Simulation summary

formula  symmetry  system  theory  result  expt.
Cs2ZrSeCl4  P4mm  -  r2SCAN, harmonic  lowest Γ-point optical phonon frequency (r2SCAN, negative if imaginary) 36 cm⁻¹; highest Γ-point phonon frequency without LO-TO splitting (r2SCAN) 282 cm⁻¹; min. cell-doubling phonon freq. (r2SCAN, imaginary as negative) 16 cm⁻¹; r2SCAN imaginary soft-mode frequency (most negative value, 0 if none) 0 cm⁻¹; maximum phonon wavenumber at the r2SCAN level 315 cm⁻¹; average phonon frequency (r2SCAN) 121 cm⁻¹  -
LiCrF4  Cmmm  -  harmonic phonons (r2SCAN, with PBE+U's Born charges)  lowest Γ-point optical phonon frequency (r2SCAN, negative if imaginary) 71 cm⁻¹; highest Γ-point phonon frequency without LO-TO splitting (r2SCAN) 569 cm⁻¹; min. cell-doubling phonon freq. (r2SCAN, imaginary as negative) 77 cm⁻¹; r2SCAN imaginary soft-mode frequency (most negative value, 0 if none) 0 cm⁻¹; maximum phonon wavenumber at the r2SCAN level 702 cm⁻¹; average phonon frequency (r2SCAN) 331 cm⁻¹  -
sodium metaborate  R-3c  element: Na  r2SCAN, harmonic  lowest Γ-point optical phonon frequency (r2SCAN, negative if imaginary) 61 cm⁻¹; highest Γ-point phonon frequency without LO-TO splitting (r2SCAN) 1582 cm⁻¹; min. cell-doubling phonon freq. (r2SCAN, imaginary as negative) 62 cm⁻¹; r2SCAN imaginary soft-mode frequency (most negative value, 0 if none) 0 cm⁻¹; maximum phonon wavenumber at the r2SCAN level 1589 cm⁻¹; average phonon frequency (r2SCAN) 527 cm⁻¹  -
K2NbO3(OH)  Pc  -  r2SCAN, harmonic  lowest Γ-point optical phonon frequency (r2SCAN, negative if imaginary) 35 cm⁻¹; highest Γ-point phonon frequency without LO-TO splitting (r2SCAN) 3762 cm⁻¹; min. cell-doubling phonon freq. (r2SCAN, imaginary as negative) 23 cm⁻¹; r2SCAN imaginary soft-mode frequency (most negative value, 0 if none) 0 cm⁻¹; maximum phonon wavenumber at the r2SCAN level 3762 cm⁻¹; average phonon frequency (r2SCAN) 462 cm⁻¹  -
Heusler Pd2HfAl  Fm-3m  -  r2SCAN, harmonic  lowest Γ-point optical phonon frequency (r2SCAN, negative if imaginary) 74 cm⁻¹; highest Γ-point phonon frequency without LO-TO splitting (r2SCAN) 238 cm⁻¹; min. cell-doubling phonon freq. (r2SCAN, imaginary as negative) 36 cm⁻¹; r2SCAN imaginary soft-mode frequency (most negative value, 0 if none) 0 cm⁻¹; maximum phonon wavenumber at the r2SCAN level 266 cm⁻¹; average phonon frequency (r2SCAN) 134 cm⁻¹  -
NaSnP  R3m  -  r2SCAN+rVV10, harmonic  lowest Γ-point optical phonon frequency (r2SCAN, negative if imaginary) 103 cm⁻¹; highest Γ-point phonon frequency without LO-TO splitting (r2SCAN) 314 cm⁻¹; min. cell-doubling phonon freq. (r2SCAN, imaginary as negative) 17 cm⁻¹; r2SCAN imaginary soft-mode frequency (most negative value, 0 if none) 0 cm⁻¹; maximum phonon wavenumber at the r2SCAN level 326 cm⁻¹; average phonon frequency (r2SCAN) 163 cm⁻¹  -
LaRh6Si4  P-6m2  -  r2SCAN, harmonic  lowest Γ-point optical phonon frequency (r2SCAN, negative if imaginary) 106 cm⁻¹; highest Γ-point phonon frequency without LO-TO splitting (r2SCAN) 388 cm⁻¹; min. cell-doubling phonon freq. (r2SCAN, imaginary as negative) 73 cm⁻¹; r2SCAN imaginary soft-mode frequency (most negative value, 0 if none) 0 cm⁻¹; maximum phonon wavenumber at the r2SCAN level 388 cm⁻¹; average phonon frequency (r2SCAN) 219 cm⁻¹  -
Zr3Mo2S10  P312  -  r2SCAN+rVV10, harmonic  lowest Γ-point optical phonon frequency (r2SCAN, negative if imaginary) 2 cm⁻¹; highest Γ-point phonon frequency without LO-TO splitting (r2SCAN) 472 cm⁻¹; min. cell-doubling phonon freq. (r2SCAN, imaginary as negative) 2 cm⁻¹; r2SCAN imaginary soft-mode frequency (most negative value, 0 if none) 0 cm⁻¹; maximum phonon wavenumber at the r2SCAN level 472 cm⁻¹; average phonon frequency (r2SCAN) 250 cm⁻¹  -
Li6Ba2Au  P4mm  element: Ba  r2SCAN+rVV10, harmonic  lowest Γ-point optical phonon frequency (r2SCAN, negative if imaginary) 26 cm⁻¹; highest Γ-point phonon frequency without LO-TO splitting (r2SCAN) 354 cm⁻¹; min. cell-doubling phonon freq. (r2SCAN, imaginary as negative) -59 cm⁻¹; maximum phonon wavenumber at the r2SCAN level 359 cm⁻¹  -
Ba2HfTe2Se2  I4/mmm  -  r2SCAN+rVV10, harmonic  lowest Γ-point optical phonon frequency (r2SCAN, negative if imaginary) 49 cm⁻¹; highest Γ-point phonon frequency without LO-TO splitting (r2SCAN) 225 cm⁻¹; min. cell-doubling phonon freq. (r2SCAN, imaginary as negative) -15 cm⁻¹; r2SCAN imaginary soft-mode frequency (most negative value, 0 if none) -15 cm⁻¹; maximum phonon wavenumber at the r2SCAN level 275 cm⁻¹  -
MgGa2As2S4  P-3m1  -  r2SCAN+rVV10, harmonic  lowest Γ-point optical phonon frequency (r2SCAN, negative if imaginary) 25 cm⁻¹; highest Γ-point phonon frequency without LO-TO splitting (r2SCAN) 473 cm⁻¹; min. cell-doubling phonon freq. (r2SCAN, imaginary as negative) 14 cm⁻¹; r2SCAN imaginary soft-mode frequency (most negative value, 0 if none) 0 cm⁻¹; maximum phonon wavenumber at the r2SCAN level 479 cm⁻¹; average phonon frequency (r2SCAN) 221 cm⁻¹  -
NaCuTe  P-6m2  element: Na  r2SCAN+rVV10, harmonic  lowest Γ-point optical phonon frequency (r2SCAN, negative if imaginary) 77 cm⁻¹; highest Γ-point phonon frequency without LO-TO splitting (r2SCAN) 203 cm⁻¹; min. cell-doubling phonon freq. (r2SCAN, imaginary as negative) 23 cm⁻¹; r2SCAN imaginary soft-mode frequency (most negative value, 0 if none) 0 cm⁻¹; maximum phonon wavenumber at the r2SCAN level 213 cm⁻¹; average phonon frequency (r2SCAN) 117 cm⁻¹  -
Ge19Sb4I4  P-43n  element: Sb  r2SCAN+rVV10, harmonic  lowest Γ-point optical phonon frequency (r2SCAN, negative if imaginary) 56 cm⁻¹; highest Γ-point phonon frequency without LO-TO splitting (r2SCAN) 278 cm⁻¹; min. cell-doubling phonon freq. (r2SCAN, imaginary as negative) 41 cm⁻¹; r2SCAN imaginary soft-mode frequency (most negative value, 0 if none) 0 cm⁻¹; maximum phonon wavenumber at the r2SCAN level 280 cm⁻¹; average phonon frequency (r2SCAN) 158 cm⁻¹  -
Rb3AgO  P63/mmc  element: Ag  r2SCAN, harmonic  lowest Γ-point optical phonon frequency (r2SCAN, negative if imaginary) 22 cm⁻¹; highest Γ-point phonon frequency without LO-TO splitting (r2SCAN) 350 cm⁻¹; min. cell-doubling phonon freq. (r2SCAN, imaginary as negative) 6 cm⁻¹; r2SCAN imaginary soft-mode frequency (most negative value, 0 if none) 0 cm⁻¹; maximum phonon wavenumber at the r2SCAN level 350 cm⁻¹; average phonon frequency (r2SCAN) 101 cm⁻¹  -
La3InC  Pm-3m  -  r2SCAN, harmonic  lowest Γ-point optical phonon frequency (r2SCAN, negative if imaginary) -242 cm⁻¹; highest Γ-point phonon frequency without LO-TO splitting (r2SCAN) 133 cm⁻¹; min. cell-doubling phonon freq. (r2SCAN, imaginary as negative) -112 cm⁻¹; r2SCAN imaginary soft-mode frequency (most negative value, 0 if none) -242 cm⁻¹; maximum phonon wavenumber at the r2SCAN level 386 cm⁻¹  -
TlIBr2  R-3m  element: Tl  r2SCAN+rVV10, harmonic  lowest Γ-point optical phonon frequency (r2SCAN, negative if imaginary) 13 cm⁻¹; highest Γ-point phonon frequency without LO-TO splitting (r2SCAN) 166 cm⁻¹; min. cell-doubling phonon freq. (r2SCAN, imaginary as negative) 9 cm⁻¹; r2SCAN imaginary soft-mode frequency (most negative value, 0 if none) -9 cm⁻¹; maximum phonon wavenumber at the r2SCAN level 210 cm⁻¹  -
lithia  P63/mmc  -  r2SCAN, harmonic  lowest Γ-point optical phonon frequency (r2SCAN, negative if imaginary) -251 cm⁻¹; highest Γ-point phonon frequency without LO-TO splitting (r2SCAN) 699 cm⁻¹; min. cell-doubling phonon freq. (r2SCAN, imaginary as negative) -286 cm⁻¹; r2SCAN imaginary soft-mode frequency (most negative value, 0 if none) -286 cm⁻¹; maximum phonon wavenumber at the r2SCAN level 833 cm⁻¹  Li2O (antifluorite, Fm-3m): highest zone-centre phonon 520 cm⁻¹ (powder, Raman spectroscopy)
ThB2C2  P4/mbm  -  r2SCAN, harmonic  lowest Γ-point optical phonon frequency (r2SCAN, negative if imaginary) 112 cm⁻¹; highest Γ-point phonon frequency without LO-TO splitting (r2SCAN) 1286 cm⁻¹; min. cell-doubling phonon freq. (r2SCAN, imaginary as negative) 95 cm⁻¹; r2SCAN imaginary soft-mode frequency (most negative value, 0 if none) 0 cm⁻¹; maximum phonon wavenumber at the r2SCAN level 1286 cm⁻¹; average phonon frequency (r2SCAN) 551 cm⁻¹  -
thorium monoselenide  Fm-3m  at: X  r2SCAN, harmonic  lowest Γ-point optical phonon frequency (r2SCAN, negative if imaginary) 185 cm⁻¹; highest Γ-point phonon frequency without LO-TO splitting (r2SCAN) 185 cm⁻¹; min. cell-doubling phonon freq. (r2SCAN, imaginary as negative) -38 cm⁻¹; r2SCAN imaginary soft-mode frequency (most negative value, 0 if none) -38 cm⁻¹; maximum phonon wavenumber at the r2SCAN level 191 cm⁻¹; r2SCAN ω_min(X) (negative if imaginary) -38 cm⁻¹  -
K6CaTeSe3  P63mc  element: K  r2SCAN+rVV10, harmonic  lowest Γ-point optical phonon frequency (r2SCAN, negative if imaginary) 44 cm⁻¹; highest Γ-point phonon frequency without LO-TO splitting (r2SCAN) 248 cm⁻¹; min. cell-doubling phonon freq. (r2SCAN, imaginary as negative) 25 cm⁻¹; r2SCAN imaginary soft-mode frequency (most negative value, 0 if none) 0 cm⁻¹; maximum phonon wavenumber at the r2SCAN level 258 cm⁻¹; average phonon frequency (r2SCAN) 108 cm⁻¹  -
CrCuB  Cmcm  -  r2SCAN, harmonic  lowest Γ-point optical phonon frequency (r2SCAN, negative if imaginary) 164 cm⁻¹; highest Γ-point phonon frequency without LO-TO splitting (r2SCAN) 840 cm⁻¹; min. cell-doubling phonon freq. (r2SCAN, imaginary as negative) 87 cm⁻¹; r2SCAN imaginary soft-mode frequency (most negative value, 0 if none) 0 cm⁻¹; maximum phonon wavenumber at the r2SCAN level 848 cm⁻¹; average phonon frequency (r2SCAN) 355 cm⁻¹  -
CsRbF2  Fm-3m  -  r2SCAN+rVV10, harmonic  lowest Γ-point optical phonon frequency (r2SCAN, negative if imaginary) 103 cm⁻¹; highest Γ-point phonon frequency without LO-TO splitting (r2SCAN) 177 cm⁻¹; min. cell-doubling phonon freq. (r2SCAN, imaginary as negative) -7 cm⁻¹; maximum phonon wavenumber at the r2SCAN level 257 cm⁻¹  -
LiSr2CuH6  Pm-3m  -  r2SCAN+rVV10, harmonic  lowest Γ-point optical phonon frequency (r2SCAN, negative if imaginary) 15 cm⁻¹; highest Γ-point phonon frequency without LO-TO splitting (r2SCAN) 1267 cm⁻¹; min. cell-doubling phonon freq. (r2SCAN, imaginary as negative) -38 cm⁻¹; r2SCAN imaginary soft-mode frequency (most negative value, 0 if none) -38 cm⁻¹; maximum phonon wavenumber at the r2SCAN level 1267 cm⁻¹  -
LaIrGe  I41md  element: Ge  r2SCAN, harmonic  lowest Γ-point optical phonon frequency (r2SCAN, negative if imaginary) 32 cm⁻¹; highest Γ-point phonon frequency without LO-TO splitting (r2SCAN) 245 cm⁻¹; min. cell-doubling phonon freq. (r2SCAN, imaginary as negative) 21 cm⁻¹; r2SCAN imaginary soft-mode frequency (most negative value, 0 if none) 0 cm⁻¹; maximum phonon wavenumber at the r2SCAN level 246 cm⁻¹; average phonon frequency (r2SCAN) 122 cm⁻¹  -
La2IO6Cl  P21212  element: I  r2SCAN, harmonic  lowest Γ-point optical phonon frequency (r2SCAN, negative if imaginary) 20 cm⁻¹; highest Γ-point phonon frequency without LO-TO splitting (r2SCAN) 732 cm⁻¹; min. cell-doubling phonon freq. (r2SCAN, imaginary as negative) 17 cm⁻¹; r2SCAN imaginary soft-mode frequency (most negative value, 0 if none) 0 cm⁻¹; maximum phonon wavenumber at the r2SCAN level 760 cm⁻¹; average phonon frequency (r2SCAN) 322 cm⁻¹  -
Tb5O4I3Cl4  P3  -  r2SCAN+rVV10, harmonic  lowest Γ-point optical phonon frequency (r2SCAN, negative if imaginary) 5 cm⁻¹; highest Γ-point phonon frequency without LO-TO splitting (r2SCAN) 550 cm⁻¹; min. cell-doubling phonon freq. (r2SCAN, imaginary as negative) 3 cm⁻¹; r2SCAN imaginary soft-mode frequency (most negative value, 0 if none) 0 cm⁻¹; maximum phonon wavenumber at the r2SCAN level 567 cm⁻¹; average phonon frequency (r2SCAN) 211 cm⁻¹  -
cubic rhenium trioxide  -  at: M  r2SCAN, harmonic  lowest Γ-point optical phonon frequency (r2SCAN, negative if imaginary) 358 cm⁻¹; highest Γ-point phonon frequency without LO-TO splitting (r2SCAN) 707 cm⁻¹; min. cell-doubling phonon freq. (r2SCAN, imaginary as negative) 48 cm⁻¹; r2SCAN imaginary soft-mode frequency (most negative value, 0 if none) 0 cm⁻¹; maximum phonon wavenumber at the r2SCAN level 1005 cm⁻¹; average phonon frequency (r2SCAN) 418 cm⁻¹  -
rock-salt scandium monoselenide  Fm-3m  at: L  r2SCAN+rVV10, harmonic  lowest Γ-point optical phonon frequency (r2SCAN, negative if imaginary) 244 cm⁻¹; highest Γ-point phonon frequency without LO-TO splitting (r2SCAN) 244 cm⁻¹; min. cell-doubling phonon freq. (r2SCAN, imaginary as negative) 55 cm⁻¹; r2SCAN imaginary soft-mode frequency (most negative value, 0 if none) 0 cm⁻¹; maximum phonon wavenumber at the r2SCAN level 246 cm⁻¹; average phonon frequency (r2SCAN) 158 cm⁻¹  -
NaYCu2O4  P4/mmm  -  r2SCAN, harmonic  lowest Γ-point optical phonon frequency (r2SCAN, negative if imaginary) 122 cm⁻¹; highest Γ-point phonon frequency without LO-TO splitting (r2SCAN) 604 cm⁻¹; min. cell-doubling phonon freq. (r2SCAN, imaginary as negative) 38 cm⁻¹; r2SCAN imaginary soft-mode frequency (most negative value, 0 if none) 0 cm⁻¹; maximum phonon wavenumber at the r2SCAN level 621 cm⁻¹; average phonon frequency (r2SCAN) 294 cm⁻¹  -
BaPtBi  P-6m2  -  r2SCAN+rVV10, harmonic  lowest Γ-point optical phonon frequency (r2SCAN, negative if imaginary) 55 cm⁻¹; highest Γ-point phonon frequency without LO-TO splitting (r2SCAN) 143 cm⁻¹; min. cell-doubling phonon freq. (r2SCAN, imaginary as negative) 26 cm⁻¹; r2SCAN imaginary soft-mode frequency (most negative value, 0 if none) 0 cm⁻¹; maximum phonon wavenumber at the r2SCAN level 148 cm⁻¹; average phonon frequency (r2SCAN) 79 cm⁻¹  -
Sc2Au  Pnma  element: Au  r2SCAN, harmonic  lowest Γ-point optical phonon frequency (r2SCAN, negative if imaginary) 61 cm⁻¹; highest Γ-point phonon frequency without LO-TO splitting (r2SCAN) 256 cm⁻¹; min. cell-doubling phonon freq. (r2SCAN, imaginary as negative) 34 cm⁻¹; r2SCAN imaginary soft-mode frequency (most negative value, 0 if none) 0 cm⁻¹; maximum phonon wavenumber at the r2SCAN level 260 cm⁻¹; average phonon frequency (r2SCAN) 153 cm⁻¹  -
L12 HfAl3  Pm-3m  -  r2SCAN, harmonic  lowest Γ-point optical phonon frequency (r2SCAN, negative if imaginary) 207 cm⁻¹; highest Γ-point phonon frequency without LO-TO splitting (r2SCAN) 327 cm⁻¹; min. cell-doubling phonon freq. (r2SCAN, imaginary as negative) 106 cm⁻¹; r2SCAN imaginary soft-mode frequency (most negative value, 0 if none) 0 cm⁻¹; maximum phonon wavenumber at the r2SCAN level 345 cm⁻¹; average phonon frequency (r2SCAN) 228 cm⁻¹  -